DFT results

dolerophanite (Cu2O(SO4)) | PET-OMat (a learned potential that was trained on PBE), at its own relaxed structure and not DFT's | average volume per atom 12.5 Å3/atom [experimental value: volume = 11.94 Å³/atom (diffraction)]
β-LiAl (space group Fd-3m, no. 227) | MACE-MPA-0 (a learned potential that was trained on PBE), at its own relaxed structure and not DFT's | average volume per atom 15.9 Å3/atom
tetragonal BiOI | HSE06 hybrid DFT | average volume per atom 26.6 Å3/atom [experimental value: volume = 24.34 Å³/atom (295 K, diffraction)]
α-ThC2 (space group C2/c, no. 15) | DFT (PBE) | average volume per atom 15.6 Å3/atom [experimental value: volume = 14.69 Å³/atom (diffraction)]
smithsonite (ZnCO3) (space group R-3c, no. 167) | DFT (PBE) | average volume per atom 9.8 Å3/atom [experimental value: volume = 9.39 Å³/atom (diffraction)]
MgSiO3 ilmenite | rev-vdW-DF2 | average volume per atom 8.9 Å3/atom [experimental value: volume = 8.75 Å³/atom (diffraction)]
CaV2O6 (space group C2/m, no. 12) | BLYP (remark: it relaxed far from the starting structure) | average volume per atom 16.1 Å3/atom
filled skutterudite LaFe4Sb12 | r²SCAN0 | average volume per atom 23.7 Å3/atom
Cd12Ge17B8O58 (space group P-4, no. 81) | r2SCAN meta-GGA | average volume per atom 11.1 Å3/atom [experimental value: volume = 11.02 Å³/atom (293 K, diffraction)]
Cs2TlAgBr6 (space group Fm-3m) | r²SCAN-L | average volume per atom 34.9 Å3/atom
DyCuGe (space group P63mc, no. 186) | DFT (PBE) | average volume per atom 19.1 Å3/atom
CsCl-type CsI (space group Pm-3m) | BLYP | average volume per atom 56.1 Å3/atom [experimental value: volume = 47.62 Å³/atom (diffraction)]
MnPSe3 (space group R-3) | vdW-DF3-opt2 | average volume per atom 22.7 Å3/atom
Sr2CdGe2OS6 (space group P-421m) | AM05 | average volume per atom 24.0 Å3/atom
AlB2-type UB2 | DFT (PBEsol) | average volume per atom 10.7 Å3/atom [experimental value: volume = 11.28 Å³/atom (diffraction)]
half-Heusler HfNiSn (space group F-43m) | revPBE+D3 | average volume per atom 18.4 Å3/atom [experimental value: volume = 18.77 Å³/atom (diffraction)]
farringtonite Mg3(PO4)2 | PBE0 | average volume per atom 12.3 Å3/atom [experimental value: volume = 10.99 Å³/atom (diffraction)]
LaVO4 (space group P21/c, no. 14) | optB86b-vdW | average volume per atom 13.8 Å3/atom [experimental value: volume = 13.91 Å³/atom (diffraction)]
L12 ScAl3 (space group Pm-3m) | vdW-DF-cx | average volume per atom 17.0 Å3/atom
Heusler Co2TiSn (space group Fm-3m, no. 225) | vdW-DF3-opt2 | average volume per atom 13.8 Å3/atom [experimental value: volume = 13.91 Å³/atom (diffraction)]
bismuthinite (Bi2S3) (space group Pnma) | HSE06 hybrid DFT | average volume per atom 26.3 Å3/atom [experimental value: volume = 24.91 Å³/atom (diffraction)]
CuSe3Br (space group Pmna, no. 53) | vdW-DF2 | average volume per atom 29.3 Å3/atom [experimental value: volume = 24.80 Å³/atom (diffraction)]
Ba3Bi2TeO9 (space group P-3c1, no. 165) | revTPSS | average volume per atom 16.5 Å3/atom [experimental value: volume = 16.41 Å³/atom (diffraction)]
hexagonal YAlO3 | vdW-DF2 | average volume per atom 12.5 Å3/atom [experimental value: volume = 12.34 Å³/atom (diffraction)]
FeGa3 (space group P42/mnm, no. 136) | vdW-DF-cx | average volume per atom 15.6 Å3/atom [experimental value: volume = 16.07 Å³/atom (diffraction)]
TlBiTe2 (space group R-3m, no. 166) | r²SCANh | average volume per atom 35.6 Å3/atom
Li(H2SeO3)(HSeO3) (space group Pc, no. 7) | RPBE (remark: it relaxed far from the starting structure) | average volume per atom 18.2 Å3/atom [experimental value: volume = 10.77 Å³/atom (diffraction)]
orthorhombic I | DFT (PBE) (remark: it relaxed far from the starting structure) | average volume per atom 51.5 Å3/atom [experimental value: volume = 41.15 Å³/atom (100 K, diffraction)]
Eu3S4 (space group I-43d) | AM05 | average volume per atom 21.3 Å3/atom [experimental value: volume = 22.14 Å³/atom (diffraction)]
cotunnite-type CaH2 | DFT (PBEsol) | average volume per atom 11.4 Å3/atom [experimental value: volume = 12.25 Å³/atom (150 K, diffraction)]
FeSb2O4 (space group P42/mbc, no. 135) | BLYP | average volume per atom 17.2 Å3/atom [experimental value: volume = 15.60 Å³/atom (diffraction)]
Nb4AlC3 MAX phase | rVV10 | average volume per atom 13.3 Å3/atom